First-principles data

Q: What does r2SCAN+U give for monoclinic Ni3Cs4O7 [C2, no. 5]?
A: The density is 4.85 g/cm³.

Task: estimate the r2SCAN result for Cs2RhN2 [P-3m1].
Answer: density 4.71 g/cm³, cohesive energy 3.46 eV/atom and states at Fermi level 0.22 per eV per atom

Q: What does r2SCAN give for cubic FeKRb2F6?
A: The formation energy is -2.93 eV per atom.

Task: estimate the r2SCAN result for rhombohedral Rb3SbAs6 [R3, no. 146].
Answer: least direct gap in r2SCAN, from whose bands the model starts 1.65 eV

Q: What does PBE give for SrHgO2 [R-3m]?
A: The volume is 20.9 Å³ per atom.
When SrHgO2 (P3221) is measured, the volume is 20.14 Å³/atom (diffraction).

Task: estimate the derived from VASP (r2SCAN) and from the RPA on formation and cohesion (on r2SCAN's orbitals) result for tetragonal VKN2 [I-42d, no. 122].
Answer: excess of the RPA's formation energy over the functional's 0.27 eV per atom

Q: What does r2SCAN give for orthorhombic SrBaGeO4 [Pnma, no. 62]?
A: The calculated band gap is 4.84 eV.

Task: estimate the r2SCAN+U result for orthorhombic lithium iron dioxide [Imma, no. 74].
Answer: density 4.46 g/cm³ and energy above competing phases 70 meV/atom
In the lab, LiFeO2 (cubic, Fm-3m) shows a density of 4.368 g/cm³ (single crystal).